DFT results

Sn3SSe5 in R3, (0001) in-plane biaxial strain of +1.5%, no out-of-plane cell relaxation / HSE06@PBE / computed band gap: 1.06 eV; vs lab value: unstrained Sn3SSe5 (alloy, P-3m1): optical gap = 1.41 eV (300 K, piezoreflectance)